{"compound": "GeSi5N8", "space_group": "I-4", "method": "GFN1-xTB (tight binding)", "theoretical energy gap [eV]": 4.7}
{"compound": "PtSn4-type IrSn₄", "system": "+1.5% biaxial strain in the (001) plane", "measured": "unstrained IrSn4 (I41/acd): volume = 22.66 Å³/atom (diffraction)", "method": "MACE-MPA-0 (machine-learned potential)", "mean atomic volume [A^3/atom]": 24}
{"compound": "ordered Ta₁.₅Nb₁.₅CN₂", "space_group": "Cm", "system": "at 2.5 GPa", "method": "DFT (r2SCAN)", "mean atomic volume [A^3/atom]": 11}
{"compound": "ordered Hg₀.₅Zn₀.₅SnO₂", "space_group": "P4mm", "method": "DFT-LDA", "density of states within about 0.2 eV of the Fermi energy [states/eV per atom]": 0.088}
{"compound": "ordered Sn₀.₅Ge₀.₅O", "space_group": "Cmc2₁", "method": "rev-vdW-DF2", "CBM effective mass [m₀]": 0.44}
{"compound": "Sr₂NbTiO₆", "space_group": "P4/mmm", "system": "+1.5% biaxial strain in the (001) plane", "method": "DFT (r2SCAN)", "density of states within about 0.2 eV of the Fermi energy [states/eV per atom]": 0.212, "ΔE vs. the undeformed cell [meV atom⁻¹]": 7.104, "direction-averaged in-plane stress σ_ip (positive for tension) [GPa]": 5.750}
{"compound": "rock salt indium nitride", "space_group": "Fm3̄m", "measured": "InN (P63mc): volume = 15.39 Å³/atom (diffraction)", "method": "DFT-LDA", "mean atomic volume [A^3/atom]": 12}
{"compound": "ThAl₂", "space_group": "P6/mmm", "method": "LDA+SOC", "bulk modulus B_0 [GPa]": 95}
{"compound": "γ′-Fe₃NiN", "system": "+0.75% uniaxial strain along [110]", "method": "DFT (PBEsol)", "theoretical density [g/cm^3]": 7.667, "mean nearest-neighbour distance [Å]": 2.018, "smallest first-neighbour distance of nickel [Å]": 2.628, "distance from Ni to its farthest first-shell neighbor [Å]": 2.657, "mean strain normal to the load axis [%]": -0.247}
{"compound": "Ba₂Hf₂N₃F₃", "space_group": "P4̄m2", "method": "PET-MAD-S 1.6+D3(BJ) (machine-learned potential)", "remark": "without LO-TO splitting", "maximum zone-center phonon frequency (no LO-TO splitting) [cm^-1]": 860}
{"compound": "wurtzite boron phosphide", "system": "at 10 GPa", "method": "WC", "lowest ω_opt(Γ) (< 0 if imaginary) [cm^-1]": 202.6}
{"compound": "CdI₂ (cadmium iodide)", "system": "ultrathin sheet", "method": "HSE06@PBE", "E_vac − E_VBM [eV]": 6.9}
{"compound": "GaAl2NP2", "space_group": "P3m1", "method": "PET-MAD-S 1.6 (machine-learned potential)", "elastic stiffness c44 [GPa]": 52.35}
{"compound": "ordered Mg₀.₅Cd₀.₅SnO₃", "space_group": "R3", "method": "SCAN", "mean atomic volume [A^3/atom]": 12}
{"compound": "ordered Ga₀.₂₅Al₀.₇₅N", "space_group": "P3m1", "method": "PET-MAD-S 1.6+D3(BJ) (machine-learned potential)", "enthalpy of formation [eV per atom]": -1.4}
{"compound": "ordered Hf₀.₄Ti₀.₆N", "space_group": "R3̄m", "system": "-1% biaxial strain in the (0001) plane", "method": "DFT (PBE)", "lattice constant a [Å]": 3.078, "length of lattice vector c [Å]": 37.88, "theoretical density [g/cm^3]": 9.148, "mean nearest-neighbour distance [Å]": 2.166, "smallest first-neighbour distance of nitrogen [Å]": 2.132, "distance from N to its farthest first-shell neighbor [Å]": 2.218}
{"compound": "Ca₃Ni₂O₅", "space_group": "Cm", "method": "DFT (r2SCAN)", "largest local magnetic moment (spin contribution) [μB]": 1.600}
{"compound": "PtSe2", "system": "sheet, -0.75% biaxial strain in its plane", "method": "DFT (PBE)", "remark": "doubtful: it includes the strain energy of another functional's geometry", "ΔE vs. the undeformed cell [meV atom⁻¹]": 6.253}
{"compound": "Li2EuGaF7", "space_group": "Imma", "method": "PBE+U", "theoretical E_CBM − E_VBM over the mesh k-points only (may exceed the true E_g, taken as 0 if below 0.1 eV) [eV]": 2.07}
{"compound": "Au₁₀InBi", "space_group": "C2", "system": "-1.5% biaxial strain in the (100) plane", "method": "DFT (PBEsol)", "mean atomic volume [A^3/atom]": 18}
{"compound": "L10 AuCu", "space_group": "P4/mmm", "method": "CHGNet 0.3.0 (machine-learned potential)", "remark": "without LO-TO splitting", "maximum zone-center phonon frequency (no LO-TO splitting) [cm^-1]": 138}
{"compound": "NbWAl", "space_group": "P6̄m2", "method": "PW91", "mean atomic volume [A^3/atom]": 17}
{"compound": "SnSi₅C₆", "space_group": "Cm", "system": "-3.6% biaxial strain in the (001) plane", "method": "DFT (PBEsol)", "m_h* (harmonic average over directions) [m₀]": 0.748, "ΔE vs. the undeformed cell [meV atom⁻¹]": 44.29, "direction-averaged in-plane stress σ_ip (positive for tension) [GPa]": -18.28}
{"compound": "TiMoS4", "space_group": "P-6m2", "method": "DFT-LDA", "elastic stiffness c44 [GPa]": 11.21}
{"compound": "SbB₃N₄", "space_group": "P6̄m2", "method": "r2SCAN+rVV10", "density of states within about 0.2 eV of the Fermi energy [states/eV per atom]": 0.289}
{"compound": "MgCoO₂", "space_group": "Pmmm", "system": "+2% biaxial strain in the (100) plane", "method": "DFT-LDA", "total magnetic moment per atom [μB per atom]": 0.0}
{"compound": "In₂AlAsSb₂", "space_group": "P3m1", "method": "r2SCAN+SOC", "theoretical energy gap [eV]": 0.0}
{"compound": "rock salt calcium sulfide", "measured": "smallest direct gap = 5.34 eV (NaCl type, single crystal, 2 K, direct gap at X point)", "method": "DFT (PBE)", "theoretical smallest direct gap [eV]": 3.169}
{"compound": "CoAu", "space_group": "R-3m", "system": "on the lattice of AgAu", "method": "DFT (PBE)", "density of states within about 0.2 eV of the Fermi energy [states/eV per atom]": 1.218, "average band velocity magnitude at E_F [10⁵ m/s]": 3.174, "near-E_F spin polarization [%]": -74.65, "largest local magnetic moment (spin contribution) [μB]": 1.999}
{"compound": "MgNiO₂", "space_group": "R3̄m", "system": "+2.4% biaxial strain in the (0001) plane", "method": "PW91", "remark": "doubtful", "m_h* (harmonic average over directions) [m₀]": 4.051}
{"compound": "ordered Ba₀.₅Sr₀.₅TiO₃", "space_group": "Amm2", "system": "+1% biaxial strain in the (010) plane, other dimensions held", "measured": "Ba0.5Sr0.5TiO3 (alloy, Pm-3m): smallest direct gap = 3.96 eV (film, optical transmittance)", "method": "DFT (PBE)", "theoretical smallest direct gap [eV]": 2.407}
{"compound": "BaPbSn2O6", "space_group": "Pmm2", "method": "PBE+U", "mean atomic volume [A^3/atom]": 15}